[MACE-MPA-0 (machine-learned potential)] MoCr2Ge [Ama2] (remark: without LO-TO splitting): highest-frequency Γ mode without LO–TO splitting = 245 cm-1
[MACE-MPA-0 (machine-learned potential)] Mo2NiAs [P21/m] (remark: without LO-TO splitting): highest-frequency Γ mode without LO–TO splitting = 223 cm-1
[rVV10] beta-InSe [P63/mmc], under uniaxial strain of +2% in the [0001] direction (remark: without LO-TO splitting): highest-frequency Γ mode without LO–TO splitting = 212 cm-1; vs experiment: unstrained InSe (P63/mmc): highest zone-centre phonon = 227 cm⁻¹ (micro-Raman at room temperature)
[PET-OMat-S (machine-learned potential)] WAs [I41md], lattice fixed to that of TaAs (remark: without LO-TO splitting): highest-frequency Γ mode without LO–TO splitting = 242 cm-1
[PBEsol] Cu2SnS2Te [Imm2] (remark: without LO-TO splitting): highest-frequency Γ mode without LO–TO splitting = 325 cm-1
[BEEF-vdW] Rb2NaCoH6 [P-3m1] (remark: without LO-TO splitting): highest-frequency Γ mode without LO–TO splitting = 1598 cm-1
[r2SCAN] UHg2 [P6/mmm], +2.4% biaxial strain in the (0001) plane (remark: doubtful; without LO-TO splitting): highest-frequency Γ mode without LO–TO splitting = 100 cm-1
[vdW-DF3-opt1] Ca3Sc2O6 [I4/mmm] (remark: without LO-TO splitting): highest-frequency Γ mode without LO–TO splitting = 716 cm-1
[PET-OMAD-S (machine-learned potential)] RbAlAsH [P63mc] (remark: without LO-TO splitting): highest-frequency Γ mode without LO–TO splitting = 1634 cm-1
[LDA] CsH [Pm-3m], +3% biaxial strain in the (111) plane (remark: without LO-TO splitting): highest-frequency Γ mode without LO–TO splitting = 466 cm-1
[LDA] SnGe3Se3Te [Amm2] (remark: without LO-TO splitting): highest-frequency Γ mode without LO–TO splitting = 187 cm-1
[PBEsol] KAuH3 [I4/mmm] (remark: without LO-TO splitting): highest-frequency Γ mode without LO–TO splitting = 1828 cm-1
[MACE-MPA-0 (machine-learned potential)] Ni3In2Sn3 [R-3m] (remark: without LO-TO splitting): highest-frequency Γ mode without LO–TO splitting = 237 cm-1
[PBEsol] Co2RhAl [P4/mmm] (remark: without LO-TO splitting): highest-frequency Γ mode without LO–TO splitting = 352 cm-1
[WC] cubic SrSi2 (remark: without LO-TO splitting): highest-frequency Γ mode without LO–TO splitting = 425 cm-1
[SevenNet-l3i5 (machine-learned potential)] K2SF2Cl4 [I4/mmm] (remark: without LO-TO splitting): highest-frequency Γ mode without LO–TO splitting = 484 cm-1
[vdW-DF2] CSe2 [Pa-3], at 6 GPa (remark: without LO-TO splitting): highest-frequency Γ mode without LO–TO splitting = 1225 cm-1
[HSE06] YAgAl [Imm2] (remark: without LO-TO splitting): highest-frequency Γ mode without LO–TO splitting = 281 cm-1
[PBEsol] FrRbK2Cl4 [P2/m] (remark: without LO-TO splitting): highest-frequency Γ mode without LO–TO splitting = 154 cm-1
[HSE06] rock-salt YN [Fm-3m], under biaxial strain of +1.6% in the (110) plane (remark: without LO-TO splitting): highest-frequency Γ mode without LO–TO splitting = 210 cm-1
[SevenNet-l3i5 (machine-learned potential)] AuAg4 [Immm] (remark: without LO-TO splitting): highest-frequency Γ mode without LO–TO splitting = 142 cm-1
[PET-OMAD-S (machine-learned potential)] Hf3NiN [Cmcm] (remark: without LO-TO splitting): highest-frequency Γ mode without LO–TO splitting = 519 cm-1
[PBEsol] SnGeO4 [Cmmm] (remark: without LO-TO splitting): highest-frequency Γ mode without LO–TO splitting = 774 cm-1
[Stillinger-Weber (force field)] HgZnSSe [R3m], +1.5% biaxial strain in the (0001) plane (remark: without LO-TO splitting): highest-frequency Γ mode without LO–TO splitting = 416 cm-1